First-principles data

formula	symmetry	case	method	remark	result	observed
Fe₂Pd₄CuPt	Cmmm, orthorhombic	P = 4 GPa	EAM (force field)	-	volume 13.3 Å³/atom	-
Lu₂Hf₂O₅Se₂	I4/mmm, tetragonal	-	r2SCAN meta-GGA	-	density 8.500 g/cm³; mean distance to the nearest neighbour 2.253 Å; lattice constant a 3.906 Å; lattice constant c 24.20 Å; mean distance from the Lu site to its 4 nearest neighbours 2.462 Å	-
Sc3As2	R-3m	-	r2SCAN+rVV10	-	volume 22.2 Å³/atom	Sc3As2 (Pnma): volume = 20.49 Å³/atom (diffraction)
Ag₃AuSe₂	R32, rhombohedral	-	PET-MAD-S 1.6 (machine-learned potential)	without LO-TO splitting	highest zone-center phonon 201 cm-1	-
BeCd₃SeTe₃	Pmm2, orthorhombic	-	GW (G0W0@r2SCAN)	-	calculated band gap 1.82 eV	-
Ag₃InAl₂Se₆	I4̄, tetragonal	-	MACE-MPA-0 (machine-learned potential)	-	bulk modulus 47 GPa	-
In₂PdNi	P4/mmm, tetragonal	-	rev-vdW-DF2	-	calculated band gap 0.00 eV	-
Cs2NaLuI6	Fm-3m	-	r2SCAN meta-GGA	doubtful	electron effective mass 0.94 m_e	-
LiScNiSi	F4̄3m, cubic	(001) biaxial strain, ε = -1.2%	r2SCAN meta-GGA	-	lowest optical phonon at the zone centre (negative if imaginary) 214.8 cm⁻¹	-
Ca₄Po₃Te	Pm3̄m, cubic	(001) biaxial strain, ε = +1.2%	r2SCAN meta-GGA	-	static dielectric constant 13.0	-
Te4As3PI4	P3m1	-	HSE06+D3(BJ)	-	calculated smallest direct gap 1.463 eV	-
LiHgBiF₆	P3, trigonal	uniaxial [0001] strain of +1%	PET-OMat-S (machine-learned potential)	-	volume 13.0 Å³/atom	-
A15 V₃Pd	Pm3̄n, cubic	-	DFT (PBEsol)	-	Poisson's ratio (Hill average) 0.327; longitudinal speed of sound in a polycrystal 6.405 km/s; transverse speed of sound in a polycrystal 3.250 km/s; elastic Debye temperature 456.7 K	-
Mg₂SnGeP₄	I4̄, tetragonal	-	DFT-LDA	-	mean electronic relative permittivity 9.667; long-wavelength refractive index (mean over directions) 3.109	-
In₃PAs₂	P6₃mc, hexagonal	-	PET-MAD-S 1.6 (machine-learned potential)	-	lowest optical phonon at the zone centre (negative if imaginary) 28.49 cm⁻¹; mean lattice thermal conductivity at 300 K 23.48 W/(m K); lattice thermal conductivity across the c axis at 300 K 24.48 W/(m K); lattice thermal conductivity along the c axis at 300 K 21.47 W/(m K); mean lattice thermal conductivity at 300 K with a single isotope of each element 23.52 W/(m K)	-
WAlO₄	C2/m, monoclinic	(001) biaxial strain, ε = +2%	HSE06 hybrid DFT	-	calculated band gap 2.27 eV	-
In₅GaS₈	I4̄, tetragonal	-	r2SCAN+D3(BJ)-ATM	-	density of states within about 0.4 eV of the Fermi level 0.243 states/eV per atom	-
LaZrC	Pmmn	-	SG4	-	volume 21.5 Å³/atom	-
MgTiAu₂Si₂	P6̄m2, hexagonal	-	DFT (PBEsol)	-	magnetic moment 0.03 μB/atom	-
MoIr₇	Fm3̄m, cubic	-	DFT (PBEsol)	-	formation energy -0.13 eV/atom	-
In₃Ga₂AsSb₄	R3m, rhombohedral	fixed In₃Al₂AsSb₄ cell	r2SCAN meta-GGA	-	mean distance to the nearest neighbour 2.671 Å; mean distance from the Ga site to its 4 nearest neighbours 2.673 Å	-
RbKPdBr4	Pmmm	at 1.5 GPa	PET-MAD-S 1.6 (machine-learned potential)	without LO-TO splitting	highest zone-center phonon 251 cm-1	-
YAlO₃ (yttrium orthoaluminate)	Pmc2₁, orthorhombic	-	r2SCAN meta-GGA	-	lowest optical phonon at the zone centre (negative if imaginary) 122.1 cm⁻¹; mean lattice thermal conductivity at 300 K 9.649 W/(m K); mean lattice thermal conductivity at 300 K with a single isotope of each element 9.653 W/(m K)	YAlO3 (orthorhombic, Pnma): thermal conductivity = 11 W/(m K) (single crystal, 300 K, undoped)
BaZrWO6	P312	-	r2SCAN+rVV10	-	electron effective mass 2.30 m_e	-
HfZrW₄	F4̄3m, cubic	-	r2SCAN meta-GGA	-	electron-phonon coupling constant λ 0.206; electrons' mean free path at 300 K 16.77 nm	-
NaLa2TaS4O2	P1	-	r2SCAN+D3(BJ)-ATM	-	hole mass (harmonic mean over directions) 0.863 m_e	-
PbMg₄SeTe₄	I4/mmm, tetragonal	-	PET-MAD-S 1.6 (machine-learned potential)	-	lowest optical phonon at the zone centre (negative if imaginary) 33.75 cm⁻¹	-
Sn₃S₂SeTe₃	R3, rhombohedral	-	rev-vdW-DF2	doubtful: it relaxed to a cell whose proportions differ from the given one's by over 8%	lowest optical phonon at the zone centre (negative if imaginary) 53.44 cm⁻¹	-
NaBaSeF	P4/nmm	-	DFT (PBEsol)	-	volume 23.6 Å³/atom	-
Cd₅SeTe₄	Imm2, orthorhombic	-	Stillinger-Weber (force field)	-	shear modulus (Hill average) 21.51 GPa; Young's modulus (Hill average) 55.57 GPa; Poisson's ratio (Hill average) 0.292; longitudinal speed of sound in a polycrystal 3.533 km/s; transverse speed of sound in a polycrystal 1.916 km/s; elastic Debye temperature 199.2 K	-
SrMg₂PtGa	I4mm, tetragonal	-	r2SCAN meta-GGA	-	resistivity from phonons at 300 K (in the basal plane) 17.75 μΩ cm; resistivity from phonons at 300 K (along c) 11.77 μΩ cm; electron-phonon coupling constant λ 0.389; electrons' mean free path at 300 K 8.796 nm	-
Hf₃ZrS₂	P3̄m1, trigonal	-	PET-OMat-S (machine-learned potential)	-	elastic constant C44 84.96 GPa; highest zone-centre vibration of the computed cell 359.4 cm⁻¹; energy of mixing from Zr2S and Hf2S in the P-3m1 structure 0.159 meV/atom; Poisson's ratio (Hill average) 0.287; longitudinal speed of sound in a polycrystal 4.734 km/s; transverse speed of sound in a polycrystal 2.588 km/s	-